| crystal | symmetry | system | theory | result | experimental value |
|---|---|---|---|---|---|
| Sr2MnO2Cl2 | I4/mmm, tetragonal | +0.8% strain applied along the [001] axis | PBEsol+SOC | net spin moment 0.66 μB per atom | - |
| cubic BaSnO3 | Pm-3m | - | DFT-PBEsol | mean atomic volume 14.0 Å³/atom | volume 13.87 Å³/atom (diffraction) |